We ran DFT (r2SCAN) on SrMoAsO6 [P312] and found that its volume is 13 Å³ per atom.

We ran LDA (VWN) on intermetallic TiMo2Pt [Ama2] and found that its calculated band gap is 0.0 eV.

We ran DFT-PBEsol on MgZnCd2Te4 [Cm] (+1.5% biaxial strain in the (010) plane) and found that its energy relative to the unstrained cell is 3.172 meV/atom and its mean in-plane stress, positive in tension is 1.047 GPa.

We ran PET-OMat-S (machine-learned potential) on SiGe2 [C2221] and found that its energy of mixing from Ge and Si in the P43212 structure is 33.55 meV/atom.

When zinc-blende BP [F-43m] (-2% uniaxial strain along [110]) is calculated with hybrid DFT (HSE06), the calculated smallest direct gap is 4.042 eV, the energy relative to the unstrained cell is 6.234 meV/atom and the uniaxial stress, positive in tension is -8.614 GPa. In experiments on BP (F-43m), the smallest direct gap is 4.25 eV (film, photo- and electroreflectance).

When AlPN2 [P-4m2] (on the lattice of AlBN2) is calculated with DFT-PBEsol, the mean distance to the nearest neighbour is 1.699 Å and the mean distance from the P site to its 4 nearest neighbours is 1.682 Å.

We ran MGGAC on Ag3AsSe4 [P-43m] (-0.8% biaxial strain in the (111) plane) (remark: doubtful) and found that its density of states within about 0.2 eV of the Fermi level is 0.294 states/eV per atom.

We ran DFT (r2SCAN) on ordered CsK0.5Rb0.5AuP [Pm] (at 2 GPa) and found that its lowest optical phonon at the zone centre (negative if imaginary) is 42.33 cm⁻¹.

When CdHg2BeTe4 (cadmium mercury beryllium telluride) [I-4] is calculated with r2SCAN+D3(BJ)-ATM, the volume is 31 Å³ per atom.

When GaGePb [R-3m] is calculated with DFT (r2SCAN), the density is 6.905 g/cm³, the mean distance to the nearest neighbour is 2.560 Å, the lattice constant a is 4.108 Å, the lattice constant c is 34.51 Å and the mean distance from the Pb site to its 4 nearest neighbours is 2.748 Å.

When Ge8SiC [Imm2] (-3.6% biaxial strain in the (001) plane, other dimensions held) is calculated with PET-OMAD-S (machine-learned potential), the lowest optical phonon at the zone centre (negative if imaginary) is 48.75 cm⁻¹.

We ran rev-vdW-DF2 on Mo4Pt3Ag [Cmm2] (remark: doubtful: it includes the strain energy of another functional's geometry) and found that its formation energy is -0.1 eV per atom.

We ran MACE-MPA-0 (machine-learned potential) on gamma′-Ni3Al (+1.6% biaxial strain in the (001) plane, other dimensions held) (remark: without LO-TO splitting) and found that its highest zone-center phonon frequency is 283 cm⁻¹.

We ran vdW-DF-cx on wurtzite InP [P6_3mc] (+4.5% shear strain between [11-20] and [0001]) and found that its calculated band gap is 0.5 eV. In experiments on InP (P63mc), the band gap is 1.42 eV (nanostructure, 300 K, photoluminescence).

When Ga2B4As3Sb3 [P3m1] (+2% biaxial strain in the (0001) plane, other dimensions held) is calculated with DFT-PBEsol, the lowest optical phonon at the zone centre (negative if imaginary) is 47.92 cm⁻¹.

We ran DFT-PBEsol on AgTlTe [Pnma] and found that its volume is 27 Å³ per atom. When it is measured, the volume is 27.63 Å³/atom (diffraction).

When ordered BeZnSe1.5Te0.5 [R3m] is calculated with hybrid DFT (HSE06), the calculated band gap is 1.9 eV.

We ran PET-MAD-S 1.6 (machine-learned potential) on Ta3Nb5AlGaGe2 [P1] and found that its transverse speed of sound in a polycrystal is 3.119 km/s and its elastic Debye temperature is 401.6 K.

We ran hybrid DFT (HSE06) on Ba4HfSnO8 (barium hafnium tin oxide) [Cmmm] (remark: doubtful: it includes the strain energy of another functional's geometry) and found that its energy of mixing from Ba2SnO4 and Ba2HfO4 in the I4/mmm structure is -4.719 meV/atom.

When ZrVS4 (zirconium vanadium sulfide) [P2/m] is calculated with r2SCAN+D3(BJ), the net magnetic moment is 0.2 μB per atom.

When intermetallic CaCu2 [Imma] is calculated with PET-OMat-S (machine-learned potential), the formation energy is -0.1 eV per atom.

When ordered Cd0.25Hg0.25Zn0.5Te0.75Se0.25 [Cm] is calculated with Stillinger-Weber (force field), the bulk modulus is 53 GPa.

When Zn2Ga3AlO8 [R-3m] is calculated with PBEsol+D3(BJ) (remark: doubtful), the hole mass (harmonic mean over directions) is 1.589 m_e.

We ran DFT (r2SCAN) on ordered Hg0.25Mg0.75Te0.5Se0.5 [Amm2] and found that its density is 4.679 g/cm³, its mean distance to the nearest neighbour is 2.658 Å, its lattice constant a is 4.440 Å, its lattice constant b is 8.844 Å, its lattice constant c is 12.41 Å and its mean distance from Te to its 4 nearest neighbours is 2.781 Å.